compound & space group & case & method & remark & result & expt. \\
\hline
ordered Hg$_{0.6}$Zn$_{0.4}$Te & No. 119 & - & PET-OMAD-S+D3(BJ) (machine-learned potential) & without LO-TO splitting & highest phonon wavenumber at q = 0 (without LO–TO splitting) 191 cm^-1 & - \\
ScCsSeTe & No. 160 & - & LDA & - & electron effective mass 0.55 mₑ & - \\
YHBr2 & P63/mmc & - & rVV10 & - & formation energy from the elements -1.76 eV atom⁻¹ & - \\
ordered HgGe$_{0.5}$Si$_{0.5}$As$_{2}$ & No. 82 & [001] axis strained uniaxially by -2% & PET-OMat-S (machine-learned potential) & - & strain energy per atom 1.279 meV per atom; uniaxial stress (tension positive) -0.788 GPa & - \\
Pd$_{7}$Te & No. 225 & - & HSE12 & - & theoretical bandgap energy 0.00 eV & - \\
W2GaC & P63/mmc & at 6 GPa & HSE12 & - & theoretical bandgap energy 0.00 eV & - \\
ordered W$_{1.5}$Mo$_{1.5}$Al & No. 25 & - & HSE06 & doubtful: it includes the strain energy of another functional's geometry & formation energy from the elements -0.15 eV atom⁻¹ & - \\
RuIrCaSi$_{2}$ & No. 119 & - & r²SCAN & - & near-Fermi-level density of states (DOS, window half-width ≈ 0.2 eV) 0.462 states/eV per atom & - \\
Mg$_{3}$N$_{2}$ & No. 194 & under biaxial strain of +1% in the (0001) plane & optB88-vdW & - & strain energy per atom 2.215 meV per atom; mean in-plane stress σ$_{∥}$ (positive = tensile) 2.657 GPa & - \\
Ag$_{4}$BaAs$_{2}$ & No. 166 & - & OFR2 & - & theoretical bandgap energy 0.00 eV & - \\
HgTi$_{2}$Cl$_{4}$ & No. 12 & under 2 GPa & LDA (VWN) & - & theoretical bandgap energy 0.17 eV & - \\
Mn2RuAl2Ga & I4mm & - & PBEsol & - & formation energy from the elements -0.29 eV atom⁻¹ & - \\
PbHgZn2S4 & R3m & on the lattice of CdHgZn2S4 & DD-RSH-CAM+SOC & - & theoretical direct gap E$_{g}$,dir 2.254 eV & - \\
CdI2-type SiS$_{2}$ & - & - & HSE06+D3(BJ) & - & theoretical bandgap energy 2.23 eV & - \\
CuBaO$_{2}$ & No. 63 & - & PBEsol & - & net magnetic moment μ 0.24 μB/atom & - \\
BiLaRb$_{2}$Te$_{2}$S$_{2}$ & No. 10 & - & CAM-B3LYP & - & G$_{VRH}$ 19.13 GPa; Hill-averaged Young's modulus 47.56 GPa; largest normal-mode wavenumber at the simulation cell's Brillouin-zone center 218.6 cm^-1; polycrystalline Poisson's ratio ν (Hill average) 0.243; longitudinal acoustic velocity (polycrystalline average) 3.421 km s⁻¹; transverse elastic wave velocity in the polycrystal 1.992 km s⁻¹ & - \\
SnCl3 & C2/m & - & LDA & - & theoretical bandgap energy 2.48 eV & - \\
Ag$_{5}$Eu & No. 216 & - & HSE06 & - & formation energy from the elements -0.16 eV atom⁻¹ & - \\
Cu$_{4}$BaAs$_{2}$ & No. 65 & under 20 GPa & HSE06 & - & volume 15.3 Å3/atom & Cu4BaAs2 (R-3m) at ambient pressure: volume = 18.09 Å³/atom (diffraction) \\
Au4Al3 & I4/mmm & +5.4% shear strain between [110] and [001] & HSE06 & - & theoretical bandgap energy 0.00 eV & - \\
Mo2AsP & Imm2 & - & BEEF-vdW & - & formation energy from the elements -0.37 eV atom⁻¹ & - \\
ScB2 & P6/mmm & on the lattice of AlB2 & PBEsol & - & mean nearest-neighbour (NN) spacing 1.948 Å; mean distance d$_{avg}$ of the 12 nearest atoms from the Sc site 2.381 Å & - \\
ordered SrS$_{0.75}$Se$_{0.25}$ & No. 221 & - & r²SCAN & - & formation energy from the elements -2.45 eV atom⁻¹ & - \\
HfZrCSe & R3m & - & r²SCAN & - & near-Fermi-level density of states (DOS, window half-width ≈ 0.2 eV) 0.107 states/eV per atom; direction-averaged ω$_{p}$ 1.538 eV; in-plane Drude plasma frequency 1.690 eV; intraband plasma frequency ω$_{p}$ (E ∥ c) 1.174 eV; product of resistivity and electron mean free path, averaged over directions 88.78 10⁻¹⁶ Ω m²; in-plane ρ$_{0}$ × λ (⊥ c) 74.97 10⁻¹⁶ Ω m² & - \\
CsSnGaCl6 & P312 & - & MACE-MPA-0+D3(BJ) (machine-learned potential) & - & compression modulus 16 GPa & - \\
ordered Mg$_{0.75}$Zn$_{0.25}$O & No. 129 & under biaxial strain of -2.25% in the (001) plane & r²SCAN & - & strain energy per atom 11.02 meV per atom; mean in-plane stress σ$_{∥}$ (positive = tensile) -8.606 GPa & - \\
Cu2CdGeSe2Te2 & Fmm2 & - & LDA & - & near-Fermi-level density of states (DOS, window half-width ≈ 0.4 eV) 0.157 states/eV per atom & - \\
CoRuY$_{4}$ & No. 97 & at the lattice parameters of Sc$_{4}$RuCo & HSE06 & - & minimum optical phonon frequency ω$_{min}$ at the Γ point (imaginary modes negative) 91.16 cm^-1 & - \\
Nb$_{2}$Cd$_{3}$O$_{8}$ & No. 12 & - & HSE06 & - & theoretical bandgap energy 4.58 eV & - \\
CdK$_{2}$F$_{6}$ & No. 225 & - & MGGAC & doubtful: a missing or small moment may come from starting with too little spin, or none & near-Fermi-level density of states (DOS, window half-width ≈ 0.2 eV) 0.880 states/eV per atom & - \\
NbRu3 & I4/mmm & - & PBEsol & - & basal-plane ρ$_{e}$-ph at 300 K 16.46 μΩ cm; ρ$_{c}$ (phonon-limited, 300 K) 14.39 μΩ cm; electron-phonon interaction constant lambda 0.715; mean free path l$_{e}$ of conduction electrons at 300 K 4.110 nm & - \\
BiAg$_{3}$S$_{4}$ & No. 12 & - & PBEsol & - & volume 19.8 Å3/atom & - \\